Simulation summary

Ti3NiSi4 [Pm]
functional: PBEsol
unit-cell parameter a: 4.939 Å
unit-cell edge length b: 3.871 Å
lattice parameter c: 5.905 Å
lattice angle β of the conventional cell: 103.1 degrees

YIn2GaN4 [Cm]
functional: r2SCAN
unit-cell parameter a: 12.77 Å
unit-cell edge length b: 3.539 Å
lattice parameter c: 6.080 Å
ρ: 6.097 g cm⁻³
average distance from each atom to its closest neighbor: 2.067 Å
lattice angle β of the conventional cell: 118.3 degrees

ZrV2 [I41/amd], under -1.2% of biaxial strain in the (001) plane
functional: PBEsol
unit-cell parameter a: 5.068 Å
lattice parameter c: 7.438 Å

AlVC2 [P63mc]
functional: PBEsol
unit-cell parameter a: 3.296 Å
lattice parameter c: 9.841 Å

Tl4InNbS6 [Cm], P substituting for S (site 1 of 6), 16.7% P
functional: rev-vdW-DF2
unit-cell parameter a: 21.39 Å
unit-cell edge length b: 3.981 Å
lattice parameter c: 7.350 Å
mean nearest-neighbor distance d_NN of the dopant site: 2.406 Å
ΔV/V (per-atom volumes): -0.889 %

HfTiS2Se2 [P3m1]
functional: r2SCAN+D3(BJ)
unit-cell parameter a: 3.595 Å
lattice parameter c: 11.87 Å

Ir, Cu(Ir) defect, on 1 of 27 sublattice sites
functional: PBE
unit-cell parameter a: 3.867 Å
average distance from the dopant site to its 12 nearest neighbors: 2.736 Å
ΔV/V (per-atom volumes): -0.409 %

HfSSe [P3m1], Sb(S) defect (site 3 of 3), on 1 of 12 sublattice sites
functional: PBE+D3(BJ)
unit-cell parameter a: 3.661 Å
lattice parameter c: 17.89 Å
average distance from the dopant site to its 3 nearest neighbors: 2.909 Å
ΔV/V (per-atom volumes): 0.807 %

SrTiO3 [Pm]
functional: PBE
unit-cell parameter a: 3.932 Å
unit-cell edge length b: 3.932 Å
lattice parameter c: 3.983 Å

Na3BN2 [P21/c], Si(B) defect, on 1 of 4 sublattice sites
functional: PBE
unit-cell parameter a: 5.848 Å
unit-cell edge length b: 8.209 Å
lattice parameter c: 8.098 Å
average distance from the dopant site to its 2 nearest neighbors: 1.650 Å
ΔV/V (per-atom volumes): 5.945 %

β-Li3N
functional: PBEsol
unit-cell parameter a: 3.524 Å
lattice parameter c: 6.270 Å
measured: a = 3.552, c = 6.31 Å (experimental value quoted from Beister et al. 1988)

ordered In0.2Ga0.4Al0.4P [Imm2], Si(Al) defect (site 2 of 2), doped with 10% silicon
functional: LDA
unit-cell parameter a: 3.879 Å
unit-cell edge length b: 3.881 Å
lattice parameter c: 27.46 Å
average distance from the dopant site to its 4 nearest neighbors: 2.277 Å
ΔV/V (per-atom volumes): -0.734 %

InGaAlSb3 [P3m1]
functional: PBEsol
unit-cell parameter a: 4.430 Å
lattice parameter c: 10.88 Å
ρ: 5.181 g cm⁻³
average distance from each atom to its closest neighbor: 2.684 Å
minimum atomic pair distance r_min: 2.659 Å

C15 ZrMo2, Hf(Zr) defect, doped with 12.5% hafnium
functional: r2SCAN
unit-cell parameter a: 7.590 Å
average distance from the dopant site to its 16 nearest neighbors: 3.176 Å
ΔV/V (per-atom volumes): -0.289 %

CuAl2-type Zr2Ni
functional: PBE
unit-cell parameter a: 6.503 Å
lattice parameter c: 5.236 Å
measured: a = 6.477, c = 5.241 Å (diffraction)

KHgSb [P63/mmc]
functional: PBEsol
unit-cell parameter a: 4.807 Å
lattice parameter c: 10.17 Å
measured: a = 4.78, c = 10.22 Å (powder diffraction)

ordered Mg0.5Zn0.5O [P3m1], Mn(Zn) defect (site 1 of 3), on 1 of 9 sublattice sites
functional: PBE
unit-cell parameter a: 3.303 Å
lattice parameter c: 15.67 Å
average distance from the dopant site to its 4 nearest neighbors: 2.051 Å
ΔV/V (per-atom volumes): 0.492 %

ZrTa2Nb3N6 [Amm2], O(N) defect (next to 3 Nb, 2 Ta and 1 Zr), doped with 8.33% oxygen
functional: PBE
unit-cell parameter a: 5.602 Å
unit-cell edge length b: 3.007 Å
lattice parameter c: 15.63 Å
average distance from the dopant site to its 6 nearest neighbors: 2.274 Å
ΔV/V (per-atom volumes): 0.381 %

ordered Ge1.5Si1.5N4 [Pm], Sb(Si) defect (site 3 of 3), on 1 of 6 sublattice sites
functional: PBEsol
unit-cell parameter a: 8.051 Å
unit-cell edge length b: 3.070 Å
lattice parameter c: 7.881 Å
average distance from the dopant site to its 4 nearest neighbors: 2.055 Å
ΔV/V (per-atom volumes): 3.940 %

Ge2As2Te5 [P-3m1]
functional: rVV10
unit-cell parameter a: 4.224 Å
lattice parameter c: 16.92 Å
measured: a = 4.084, c = 17.01 Å (trigonal)

HfGeO4 [Cmmm]
functional: PBE
unit-cell parameter a: 6.570 Å
unit-cell edge length b: 6.713 Å
lattice parameter c: 3.081 Å

Ga2NP [P3m1], Al(Ga) defect (next to 1 N), on 1 of 18 sublattice sites
functional: PBEsol
unit-cell parameter a: 3.502 Å
lattice parameter c: 5.839 Å
mean nearest-neighbor distance d_NN of the dopant site: 1.878 Å
ΔV/V (per-atom volumes): -0.056 %

Cr3Ir [Pm-3n], Ru(Ir) defect, doped with 25% ruthenium
functional: r2SCAN
unit-cell parameter a: 4.601 Å
average distance from the dopant site to its 12 nearest neighbors: 2.557 Å
ΔV/V (per-atom volumes): -0.287 %

WMoSe4 [P-6m2], Sb substituting for W, under +2.4% of biaxial strain in the (0001) plane, 1 in 4
functional: rev-vdW-DF2
unit-cell parameter a: 3.358 Å
lattice parameter c: 12.93 Å
average distance from the dopant site to its 6 nearest neighbors: 2.690 Å
ΔV/V (per-atom volumes): -0.243 %

TiVO4 [Pc]
functional: PBE
unit-cell parameter a: 5.493 Å
unit-cell edge length b: 4.607 Å
lattice parameter c: 5.454 Å
ρ: 4.323 g cm⁻³
average distance from each atom to its closest neighbor: 1.845 Å
lattice angle β of the conventional cell: 115.0 degrees

C54 TiSi2 [Fddd], W(Ti) defect, on 1 of 12 sublattice sites
functional: PBE
unit-cell parameter a: 4.792 Å
unit-cell edge length b: 8.248 Å
lattice parameter c: 8.553 Å
average distance from the dopant site to its 10 nearest neighbors: 2.685 Å
ΔV/V (per-atom volumes): -0.501 %

TiMoS3Te [P3m1]
functional: rev-vdW-DF2
unit-cell parameter a: 3.297 Å
lattice parameter c: 12.80 Å

GeSc2Se2Te2 [Imm2]
functional: r2SCAN
unit-cell parameter a: 5.687 Å
unit-cell edge length b: 5.750 Å
lattice parameter c: 11.38 Å

Cd2ZnS3 [Cmc21]
functional: PBE
unit-cell parameter a: 4.059 Å
unit-cell edge length b: 21.34 Å
lattice parameter c: 6.650 Å

PbSnSTe [R3m], Ga substituting for Pb, 1 in 7
functional: PBEsol
unit-cell parameter a: 4.284 Å
lattice parameter c: 20.99 Å
average distance from the dopant site to its 6 nearest neighbors: 3.001 Å
ΔV/V (per-atom volumes): -2.044 %

ordered In0.25Ga0.25Al0.5N [Pm], Ge(Al) defect (site 2 of 2), doped with 25% germanium
functional: PBEsol
unit-cell parameter a: 5.298 Å
unit-cell edge length b: 3.234 Å
lattice parameter c: 5.660 Å
average distance from the dopant site to its 4 nearest neighbors: 1.931 Å
ΔV/V (per-atom volumes): 2.548 %

WVS4 [P-6m2], As(S) defect (next to 3 V), doped with 6.25% arsenic
functional: PBE+D3(BJ)
unit-cell parameter a: 3.148 Å
lattice parameter c: 11.85 Å
average distance from the dopant site to its 3 nearest neighbors: 2.503 Å
ΔV/V (per-atom volumes): 0.198 %